formula, symmetry, case, method, result, measured
TaLaCa2O6, Pc, -, DFT (r2SCAN), computed band gap 4.56 eV, -
NaBaNb2O6, P4/mmm, -, anisotropic Eliashberg theory in r²SCAN, r2SCAN superconducting critical temperature from the anisotropic Eliashberg equations with any spin–orbit coupling (SOC) correction applied 0.0 K, -
CaPd4Te2, P42/mnm, -, DFT (r2SCAN), spectral width of the hyperbolic region 0.40 eV; chroma 4; CIELAB L* 75; redness (a*) 3; b* value 3; smallest principal value of ħω_p 1.68 eV, -
PbSbO2Cl, I4mm, -, HSE06+D3, atomic volume 17.7 Å³ per atom, PbSbO2Cl (Cmcm): volume = 18.69 Å³/atom (diffraction)
AlCd2AgSe4, I-42m, -, hybrid DFT (HSE06), computed minimum direct band gap 1.85 eV, -
Ga2Te2S, Cc, -, "AMSET without the carriers' screening of phonons (r²SCAN's bands fitted to HSE06's, with spin-orbit coupling)", p-type carrier mobility at 600 K computed with AMSET 16 cm²/(V s); maximum p-type power factor at 600 K from AMSET 9.1 μW/(cm K²); Seebeck coefficient calculated with AMSET at 600 K and a hole concentration of 10¹⁹ cm⁻³ 379 μV/K; maximum p-type thermoelectric figure of merit at 600 K (assumed κL) 0.38; AMSET-calculated p-type mobility at 600 K along the axis with the second-highest mobility 14 cm²/(V s); intrinsic hole–polar-phonon scattering rate at 600 K 142.2 per ps, -
Mg3Hg2Se5, C2, "carriers: holes, per-atom: 0.1", DFT (r2SCAN), "r2SCAN superconducting transition temperature at a doping of 0.1 holes per atom 0.6 K; superconducting critical temperature Tc at a hole doping of 0.1 per atom (anisotropic theory, r2SCAN) 0.6 K; λ (r2SCAN, 0.1 holes/atom) 0.50; logarithmic average frequency of the Eliashberg function α²F(ω) from r2SCAN with 0.1 doped holes per atom 5.7 meV", -
lithium zirconium nitride, P-3m1, -, "r²SCAN with the gap of HSE06, with independent particles", imaginary part of the film's refractive index at 532 nm 0.00; refractive index n of the film at 532 nm 2.72, -
Ruddlesden-Popper barium orthostannate, I4/mmm, -, r²SCAN0, εs 16.0, -
Cu4TlS3, P4/mmm, -, "Eliashberg theory (on r²SCAN's linear response, with PBEsol's spin-orbit correction)", "linear specific heat coefficient γel (r2SCAN, incl. any SOC correction) 11.09 mJ/(mol K²); r2SCAN superconducting critical temperature from the anisotropic Eliashberg equations with any spin–orbit coupling (SOC) correction applied 0.3 K; electron-phonon coupling strength 0.39; isotropic Migdal–Eliashberg critical temperature 0.0 K; electron–phonon coupling constant times mean square phonon energy (r2SCAN, including any spin–orbit correction) 85 meV²; logarithmic average phonon frequency ω_log in r2SCAN, including any spin-orbit correction 8.8 meV", -
Ga3AlP4, I-42m, -, G0W0@r²SCAN (with r²SCAN's spin-orbit coupling added), smallest direct bandgap in single-shot GW (G₀W₀) with spin–orbit effects 2.47 eV; computed G₀W₀+SOC gap difference Eg(direct) − Eg(fundamental) 0.02 eV, -
Cu2YGe2, I4/mmm, -, r²SCAN+rVV10, heat of formation -0.58 eV per atom, -